DFT results

formula, symmetry, functional, volume [Å3/atom], experimental value
hexagonal LuInO3, "P6_3cm, No. 185", r2SCAN meta-GGA, 13.5, -
triclinic GaS2, "P-1, No. 2", r2SCAN meta-GGA, 23.7, -
SrTeO3, R-3, r2SCAN meta-GGA, 20.0, "SrTeO3 (C2): volume 17.89 Å³/atom (295 K, diffraction)"
rhombohedral InSbTe3, "R3m, No. 160", r2SCANh, 33.3, -
beta-mercury sulfide, "F-43m, No. 216", HSE06 hybrid DFT, 26.0, volume 25.05 Å³/atom (diffraction)
Na8Sn3, R-3m, r2SCAN meta-GGA, 27.3, -
cubic La6TbSe8, "Fm-3m, No. 225", r2SCAN+rVV10, 29.5, -
Fe3Co2, I4/mmm, r2SCAN meta-GGA, 11.5, -